Within PET-OMAD-S (machine-learned potential), filled skutterudite CaOs4Sb12 (space group Im-3) is found to have a volume of 23.8 Å³/atom.

Within r²SCAN+D3(BJ), ClOTi (space group #59) ((001) in-plane biaxial strain of -1.5%) is found to have a volume of 15.9 Å³/atom. Measurements on unstrained ClOTi (Pmmn) find a volume of 17.14 Å³/atom (diffraction).

Al₄Cu₂NiPt (space group #47) ((001) in-plane biaxial strain of -2%) was studied in r2SCAN, where its volume equals 12.9 Å³/atom.

Within vdW-DF2, SnGeO4 (space group P21/c) (+0.5% biaxial strain in the (001) plane) is found to have a volume of 12.2 Å³/atom.